- lithium sodium carbonate (space group C2/m): MACE-MPA-0 (machine-learned potential) average volume per atom 11.6 A^3/atom; vs experimental value: NaLiCO3 (P1): volume = 10.78 Å³/atom (295 K, diffraction)
- luzonite AlGa3As4 (space group P-43m): r2SCAN+D3(BJ) average volume per atom 22.6 A^3/atom
- SnSi3 (space group P3m1): DFT (PBEsol) average volume per atom 23.2 A^3/atom
- PbBiFeZrO6 (space group Imm2): DFT (PBEsol) average volume per atom 14.0 A^3/atom
- InGaAlN3 (space group P21): r2SCAN meta-GGA average volume per atom 12.3 A^3/atom
- Bi4SeS3I4 (space group Pm): PET-MAD-S 1.6 (machine-learned potential) average volume per atom 33.2 A^3/atom
- Ba2SnTiO6 (space group Fm-3m): SevenNet-0+D3(BJ) (machine-learned potential) average volume per atom 13.6 A^3/atom
- 1T-platinum diselenide: PBE+D3(BJ) average volume per atom 19.8 A^3/atom; vs experimental value: volume = 20.18 Å³/atom (diffraction)
- cubic lutetium dihydride: MACE-MPA-0 (machine-learned potential) average volume per atom 10.5 A^3/atom; vs experimental value: volume = 10.62 Å³/atom (diffraction)
- D03 AlV3: DFT-LDA average volume per atom 13.1 A^3/atom
- Mg6TeSe5 (space group P31m): DFT (PBEsol) average volume per atom 27.2 A^3/atom
- SnGe2Si7 (space group P1): GFN1-xTB (tight binding) average volume per atom 23.3 A^3/atom
- HfVTi2Si8 (space group Cm): PET-MAD-S 1.6 (machine-learned potential) average volume per atom 14.3 A^3/atom
- MgZn3O4 (space group Pm-3m): SevenNet-l3i5 (machine-learned potential) average volume per atom 10.1 A^3/atom
- copper cadmium tin sulfide (space group Fmm2): PET-OMAD-S (machine-learned potential) average volume per atom 20.7 A^3/atom
- MnCoNi6 (space group P4/mmm): DFT (PBE) average volume per atom 11.2 A^3/atom
- Co3Al4 (space group Cm): PET-OMat-S (machine-learned potential) average volume per atom 13.0 A^3/atom
- Be2CdZnTe2Se2 (space group Cm): DFT (PBEsol) average volume per atom 23.3 A^3/atom
- WCrSi4 (space group C2/m): r2SCAN meta-GGA average volume per atom 12.6 A^3/atom
- C40 tantalum digermanide: DFT (PBE) average volume per atom 16.4 A^3/atom; vs experimental value: volume = 15.79 Å³/atom (diffraction)
- GaInO3 (space group Cm): DFT (PBE) average volume per atom 12.5 A^3/atom; vs experimental value: GaInO3 (P63/mmc): volume = 11.42 Å³/atom (diffraction)
- Al4SbAs2P (space group P-42m): GFN1-xTB (tight binding) average volume per atom 22.4 A^3/atom
- RuCoSi2 (space group P21): PET-OMat-S (machine-learned potential) average volume per atom 12.1 A^3/atom
- Mn3Co3As2P (space group P-6): DFT (PBE) average volume per atom 12.4 A^3/atom
- full-Heusler MnCo2Sb: DFT (PBEsol) average volume per atom 13.0 A^3/atom
- Sr2HfO4 (space group Pbam): DFT (PBE) average volume per atom 15.1 A^3/atom
- Ca2Cd2SbAsI2 (space group Fmm2): PET-OMat-S+D3(BJ) (machine-learned potential) average volume per atom 39.6 A^3/atom
- Al4As3P (space group P-43m): RPBE average volume per atom 23.3 A^3/atom
- orthorhombic palladium monogermanide: DFT (PBEsol) average volume per atom 15.8 A^3/atom; vs experimental value: volume = 15.75 Å³/atom (diffraction)
- ZnHgSTe (space group P3m1): Stillinger-Weber (force field) average volume per atom 26.6 A^3/atom
- Cu2Sb-type manganese aluminum germanide: SevenNet-0 (machine-learned potential) average volume per atom 15.1 A^3/atom; vs experimental value: volume = 15.15 Å³/atom (diffraction)
- YB2C2 (space group P4/mbm): DFT-LDA average volume per atom 9.7 A^3/atom